Computed values

## ordered Ge0.125Si0.875 [Pm, No. 6]
DFT (PBEsol) results
average volume per atom: 20.3 A^3/atom

## O3-sodium cobalt oxide [R-3m, No. 166], P = 15 GPa
MACE-MPA-0 (machine-learned potential) results
average volume per atom: 9.0 A^3/atom

## ordered GaP0.4As0.6 [I-4m2, No. 119], -0.8% isotropic strain within the (001) plane
GFN1-xTB (tight binding) results
average volume per atom: 23.1 A^3/atom

## Li4SnCO6 [C2, No. 5], P = 16 GPa
DFT (r2SCAN) results
average volume per atom: 8.9 A^3/atom

## WV3SeTe7 [Pm, No. 6], -0.5% isotropic strain within the (001) plane
rev-vdW-DF2 results
average volume per atom: 23.7 A^3/atom

## BaFe9Ge2 [I41/amd, No. 141]
DFT (PBE) results
average volume per atom: 14.3 A^3/atom

## sinoite (disilicon dinitride oxide), -2% isotropic strain within the (001) plane
PET-OMat-S (machine-learned potential) results
average volume per atom: 11.7 A^3/atom
expt.: unstrained Si2N2O (Cmc21): volume 11.70 Å³/atom (diffraction)

## LaTaP2Br2 [R-3m]
DFT (PBE) results
average volume per atom: 24.9 A^3/atom

## Ni4Hg3Sn3 [P2/m, No. 10], -1.5% isotropic strain within the (001) plane
DFT (PBE) results
average volume per atom: 18.3 A^3/atom

## ZrSSe [P3m1]
MACE-MPA-0+D3(BJ) (machine-learned potential) results
average volume per atom: 23.4 A^3/atom

## CoSb6Te2 [P-62m, No. 189]
DFT (PBE) results
average volume per atom: 27.3 A^3/atom

## barium ferroniobate (Ba2FeNbO6) [P4/mmm, No. 123], +0.8% isotropic strain within the (001) plane
CHGNet 0.3.0 (machine-learned potential) results
average volume per atom: 14.1 A^3/atom

## TaVS5 [I4mm]
DFT (PBE) results
average volume per atom: 31.8 A^3/atom

## PdGa2Si2 [P-3m1]
PET-OMAD-S (machine-learned potential) results
average volume per atom: 17.2 A^3/atom

## K2GeAs2 [Ibam, No. 72], +1% isotropic strain within the (001) plane
DFT (PBEsol) results
average volume per atom: 30.7 A^3/atom
expt.: unstrained K2GeAs2 (Ibam): volume 30.58 Å³/atom (diffraction)

## ordered Sn0.375Ge0.625 [P3m1, No. 156], +1% isotropic strain within the (0001) plane
PET-OMat-S (machine-learned potential) results
average volume per atom: 29.0 A^3/atom

## 4H-carborundum [P63mc, No. 186]
RPBE results
average volume per atom: 10.7 A^3/atom
expt.: SiC (R3m): volume 10.36 Å³/atom (diffraction)

## wurtzite CdSe [P63mc], -1% uniaxial strain along [0001]
DFT (PBE) results
average volume per atom: 29.8 A^3/atom
expt.: unstrained CdSe (P63mc): volume 28.05 Å³/atom (diffraction)

## Na2Ti2Sb2O [I4/mmm, No. 139], -2.4% isotropic strain within the (001) plane
MACE-MPA-0 (machine-learned potential) results
average volume per atom: 19.9 A^3/atom
expt.: unstrained Na2Ti2Sb2O (I4/mmm): volume 20.40 Å³/atom (diffraction)

## Ni4FeRu3 [R-3m, No. 166], P = 5 GPa
DFT (PBE) results
average volume per atom: 12.0 A^3/atom

## ordered Mg0.5Zn0.5O [P3m1, No. 156], P3m1 site ordering, fraction of unlike pairs = 50%
rigid-ion Morse (force field) results
average volume per atom: 11.8 A^3/atom

## AsAl3B2N6 [P3m1, No. 156], P = 3 GPa
rev-vdW-DF2 results
average volume per atom: 9.3 A^3/atom

## WMo2 [P-3m1], +1% biaxial strain in the (0001) plane
EAM (force field) results
average volume per atom: 16.0 A^3/atom

## ordered Zr0.5Ti0.5Se2 [P2/m, No. 10], +1% isotropic strain within the (100) plane
PBE+D3(BJ) results
average volume per atom: 22.7 A^3/atom
expt.: unstrained Zr0.5Ti0.5Se2 (P2/m): volume 23.13 Å³/atom (diffraction)